1. CsNiBr₃ (space group No. 194): SevenNet-l3i5+D3(BJ) (machine-learned potential) volume 30 Å^3/atom; vs expt.: volume = 29.66 Å³/atom (100 K, diffraction)
2. ZrSn4S7Se3 (space group P3m1), I substituting for Se (site 1 of 3), 1 in 9: vdW-DF-cx (remark: doubtful) total spin moment per cell 0.000 μ_B, maximum local spin moment 0.000 μ_B
3. MnCr₂TeO₈(010) surface (space group No. 65), d_slab = 9.6 Å: DFT-r2SCAN (remark: not the ground state) electron work function 6.4 eV
4. W2Mo3Se10 (space group Cm), sheet, 2 layers: r2SCAN+D3(BJ) (remark: doubtful) ionisation energy 5.2 eV
5. Sn₂Si₅Ge₇ (space group No. 1), neutral antisite Si on the Sn sublattice (site 1 of 2), 28-atom host supercell: GW (G₀W₀@r2SCAN) calculated largest energy gap near the Fermi level 0.938 eV, calculated HOMO-LUMO gap 0.938 eV
6. MgPd3P, (010) film, about 8 Å thick (on the ordered crystal's own axes): HISS+SOC calculated Eg 0.0 eV
7. FePt₅Zn₄ (space group No. 123): DFT-PBEsol volume 14 Å^3/atom
8. AgGeSiP₃(010) surface (space group No. 8), d_slab = 3.8 Å: DFT-HSE06 calculated Eg 1.5 eV
9. PbPdF₄ (space group No. 140): PBEsol+DMFT (remark: doubtful: the run may have ended in a false, metastable or unconverged electronic or spin state) maximum long-time d-shell magnetic moment in the paramagnetic phase 1.835 μ_B, instantaneous d-shell moment (maximum over sites) 1.877 μ_B
10. MgCd₂Zn₄S₇ (space group No. 8), As at the S position (site 6 of 7), 1 out of 14: DFT (LDA) (remark: doubtful: it includes the strain energy of another functional's geometry) energy of substitution 2.9 eV
11. CaTi₂O₄ (space group No. 63), Y at the Ca position, 1 out of 6: DFT-HSE06 energy of substitution -0.2 eV
12. Ag2CdGeS4 (space group Pmn21), Br substituting for S (site 2 of 3), 1 in 16: SCAN+rVV10 (remark: doubtful: it includes the strain energy of another functional's geometry) energy of substitution 0.7 eV